Task: estimate the GGA-PBEsol result for Zr3W2 (space group I4/mmm) (on the lattice of Ta3W2).
Answer: calculated bandgap energy 0.00 eV

Q: What does GGA-PBEsol give for TiSi$_3$C$_4$ (space group P$\bar{4}$m2)?
A: The lowest q = 0 optical phonon frequency ν$_{opt}$ (minus sign if imaginary) is 175.2 cm-1.

Q: What does r²SCAN give for MgAs$_2$ (space group I4$_1$22)?
A: The cell parameter a is 7.937 Å, the c is 4.597 Å, the volumetric mass density is 3.994 g/cm3 and the average nearest-neighbor distance is 2.529 Å.

Q: What does rVV10 give for H$_2$Cl$_3$ (space group Fdd2) (remark: doubtful: the k-mesh, or the interpolation on it, may be too coarse)?
A: The average nearest-neighbor distance is 1.710 Å, the cell parameter a is 2.353 Å and the ⟨d$_{NN}$⟩ (Cl site, 2-fold coordination) is 2.353 Å.

Task: estimate the r²SCAN result for TaNi6Al (space group P4/mmm).
Answer: volumetric mass density 10.15 g/cm3, average nearest-neighbor distance 2.514 Å, cell parameter a 3.594 Å, c 7.097 Å and ⟨d$_{NN}$⟩ (Al site, 12-fold coordination) 2.517 Å

Q: What does PET-OMat-S (machine-learned potential) give for Cd$_4$MgHgSe$_5$Te (space group Cm)?
A: The Hill shear modulus is 14.45 GPa, the Young's modulus E in the Hill approximation is 38.86 GPa, the Poisson's ratio from the Hill-averaged bulk and shear moduli is 0.345, the longitudinal sound velocity v$_l$ (polycrystalline) is 3.358 km/s, the polycrystalline transverse sound velocity is 1.635 km/s and the Debye temperature derived from elastic moduli is 174.8 K.

Task: estimate the optPBE-vdW result for SiSSe (space group Cmmm).
Answer: mean atomic volume 26.1 A^3/atom

Q: What does r²SCAN give for TiVB$_4$ (space group Immm)?
A: The electron-phonon coupling constant λ is 0.254 and the mean free path l$_e$ of conduction electrons at 300 K is 13.66 nm.

Task: estimate the SOGGA result for Ta$_2$ZnAl (space group I4/mmm).
Answer: mean atomic volume 15.9 A^3/atom

Q: What does PET-OMAD-S (machine-learned potential) give for TiSnS$_3$Se (space group C2/m)?
A: The mean atomic volume is 21.6 A^3/atom.

Task: estimate the PET-MAD-S 1.6 (machine-learned potential) result for Sr2SnGaSi (space group Pm).
Answer: lowest q = 0 optical phonon frequency ν$_{opt}$ (minus sign if imaginary) 80.63 cm-1

Q: What does GGA-PBEsol give for Y$_4$Pb$_7$Ge (space group Cm)?
A: The formation enthalpy is -0.45 eV/atom.

Q: What does PET-OMAD-S (machine-learned potential) give for hexagonal close-packed elemental ruthenium?
A: The lowest q = 0 optical phonon frequency ν$_{opt}$ (minus sign if imaginary) is 208.1 cm-1.

Q: What does SevenNet-l3i5 (machine-learned potential) give for Al$_5$NAs$_2$PSb (space group Cm)?
A: The bulk modulus K is 71 GPa.

Task: estimate the PET-OMAD-S (machine-learned potential) result for ordered Ba$_{0.5}$Sr$_{1.5}$MgAs$_2$ (space group Cm).
Answer: formation enthalpy -1.05 eV/atom

Task: estimate the r²SCAN result for Mg$_2$Cd$_4$Se$_3$STe$_2$ (space group P1).
Answer: formation enthalpy -0.90 eV/atom

Q: What does GGA-PBEsol give for Al$_5$P$_2$AsN$_2$ (space group I$\bar{4}$m2)?
A: The static dielectric constant κ is 12.8.

Q: What does MS-B86bl give for BaLa2Ru (space group R3m)?
A: The mean density of states in a window of roughly ±0.2 eV centred on E$_F$ is 0.790 states/eV per atom.

Task: estimate the GFN1-xTB (tight binding) result for ZrS3 (space group P21/m) (+2% uniaxial strain along [100], other dimensions held) (remark: doubtful: it relaxed to a cell whose proportions differ from the given one's by over 8%).
Answer: calculated bandgap energy 1.08 eV
In experiments on unstrained ZrS3 (P21/m), the band gap is 1.91 eV.

Task: estimate the revM06 result for scandium sesquiselenide (space group Immm) (-0.5% axial strain in the [010] direction).
Answer: calculated lowest direct band-gap energy E$_{dir}$ 3.832 eV
In experiments on unstrained Sc2Se3 (Fddd), the band gap is 2.13 eV.

Task: estimate the r2SCANh result for Sr$_3$Sc$_2$O$_5$Te (space group P4/mmm).
Answer: calculated lowest direct band-gap energy E$_{dir}$ 3.452 eV and median optical transition energy 7.428 eV

Task: estimate the EAM (force field) result for Zr$_3$CuAu$_5$Al$_3$ (space group Imm2).
Answer: lowest q = 0 optical phonon frequency ν$_{opt}$ (minus sign if imaginary) 27.90 cm-1

Q: What does HSE06 give for Cd3ZnSTe3 (space group R3m) (-1.5% biaxial strain in the (11-20) plane)?
A: The mean atomic volume is 30.6 A^3/atom.

Q: What does r2SCAN+rVV10 give for Ba$_2$Ag$_5$SbSe$_5$S (space group Cm)?
A: The electron band mass is 0.51 m_e.

Q: What does HISS+SOC give for K$_2$PbSTe (space group P2$_1$/m) (sheared by +2.4% between the [100] and [010] axes)?
A: The calculated lowest direct band-gap energy E$_{dir}$ is 1.770 eV.

Q: What does r2SCAN+rVV10 give for Sr2Ni2Ru2Si3Ge (space group C2) (-0.75% biaxial strain in the (001) plane)?
A: The calculated bandgap energy is 0.00 eV.

Q: What does mBEEF give for Mn$_2$CoZn (space group P4mm) (-1.5% isotropic strain within the (100) plane)?
A: The magnetization M is 2.24 μB per atom.

Task: estimate the rVV10 result for magnesium dibromide (space group R$\bar{3}$m).
Answer: mean atomic volume 27.0 A^3/atom

Task: estimate the TM result for ScAgSe2 (space group P-421m).
Answer: formation enthalpy -1.09 eV/atom

Task: estimate the r²SCAN result for Ca$_3$VO$_4$ (space group P2/c).
Answer: lowest q = 0 optical phonon frequency ν$_{opt}$ (minus sign if imaginary) 176.9 cm-1

Task: estimate the HSE06 result for NbP (space group Pnma) (on the lattice of WP).
Answer: mean density of states in a window of roughly ±0.2 eV centred on E$_F$ 0.233 states/eV per atom

Q: What does SOGGA give for KSrP (space group R$\bar{3}$m)?
A: The mean atomic volume is 33.1 A^3/atom.